First-principles data

LaLuV2O8 in I-4m2, (001) in-plane biaxial strain of +1%; rMS-RPBEl; calculated band gap: 3.23 eV
NaMgAu2In2 in P-3m1; r2SCAN+SOC; calculated band gap: 0.00 eV
PdAu in R-3m; HSE06; calculated band gap: 0.00 eV
cinnabar-type HgO, uniaxial [0001] strain of +2.4%; rMS-RPBEl; calculated band gap: 1.74 eV; vs measured: unstrained HgO (Pnma): band gap = 2.19 eV (photoconductivity)
YB2 in C2/m, on the lattice of YC2; PBEsol; calculated band gap: 0.00 eV; vs measured: unstrained YB2 (P6/mmm): band gap = 0 eV (metallic, no gap)
Mg2AlGa3O8 in R-3m, shear strain of +4.5% between the [11-20] and [1-100] directions; N12-SX; calculated band gap: 5.66 eV
LiBSiO4 in I-4; GW (G0W0@HSE06); calculated band gap: 10.19 eV
Sc4Mn5RuSn2 in C2/m; HISS; calculated band gap: 0.00 eV
chalcopyrite CuBS2, uniaxial [001] strain of +4.5%; DD-RSH-CAM; calculated band gap: 3.38 eV; vs measured: CuBS2 (I-42d): optical gap = 3.61 eV (at an unstated temperature, by diffuse reflectance, on a powder)
SnGeTiO6 in P312, lattice fixed to that of SnGeSiO6; r2SCAN; calculated band gap: 3.44 eV
PdNiGe in P4/nmm, uniaxially strained by +1.5% along [110], zero transverse strain; LDA; calculated band gap: 0.00 eV
ZnGeN2 in I-42d; evGW0@r2SCAN; calculated band gap: 3.17 eV; vs measured: ZnGeN2 (Pna21): band gap = 3.42 eV (powder)
CdYZn4 in P6/mmm; HSE06; calculated band gap: 0.00 eV
Hf2BSe in P6_3/mmc, lattice fixed to that of Hf2CSe; PBEsol; calculated band gap: 0.00 eV
GaAlN2 in P4/mmm, (100) in-plane biaxial strain of +2%; rMS-RPBEl; calculated band gap: 0.89 eV
Ti2Pt2GeSi in R3m, uniaxial [0001] strain of -2.25%; AM05; calculated band gap: 0.73 eV
SbNO in Cc, (001) in-plane biaxial strain of +1%; MS2; calculated band gap: 1.65 eV
PtAu5 in C2/m, external pressure of 8 GPa; PBEsol; calculated band gap: 0.00 eV
CdSn2Se2Te in P3m1, (0001) in-plane biaxial strain of -1.5%; HSE06; calculated band gap: 0.00 eV
HfNb2WP4 in Pmm2; optB86b-vdW; calculated band gap: 0.00 eV
N in Cmcm; B1WC; calculated band gap: 9.18 eV; vs measured: N2 (Pa-3): optical gap = 8.5 eV (film, 6 K, VUV absorption)
Au7Co in Fm-3m; HISS (remark: not the ground state); calculated band gap: 0.00 eV
YC2 in P6/mmm, lattice fixed to that of YB2; HSE06; calculated band gap: 0.00 eV; vs measured: unstrained YC2 (I4/mmm): band gap = 0 eV (a metal, no gap)
ScWN3 in Ama2; DD-RSH-CAM; calculated band gap: 2.42 eV